C₄H₈N₁₀O₈ (No. 2), (001) biaxial strain, ε = -3% by DD-r2SCANH => calculated smallest direct gap 5.403 eV
SnCd3STe3 (P3m1) by DFT-HSE06 => calculated smallest direct gap 1.781 eV
Ba₃Y₄O₉ (No. 146), (0001) biaxial strain, ε = -1.2% by DFT-PBEsol => calculated smallest direct gap 3.470 eV; vs measured: unstrained Ba3Y4O9 (R3): band gap 5.59 eV (powder, diffuse reflectance)
monoclinic Cu₂GeS₃, strained +1.12% in shear between [001] and [010] by vdW-DF-cx => calculated smallest direct gap 0.404 eV; vs measured: unstrained Cu2GeS3 (Cc): band gap 1.65 eV (powder, 295 K, quantum-efficiency edge)